Calculated properties

Crystal	Space group	Case	Theory	Calculated VBM–CBM gap [eV]	measured
magnesium silicon nitride	No. 156	on the lattice of MgGeN2	B3LYP	2.64	unstrained MgSiN2 (wurtzite-type superstructure, orthorhombic, Pna21): band gap = 5.6 eV (powder, X-ray absorption and emission spectroscopy)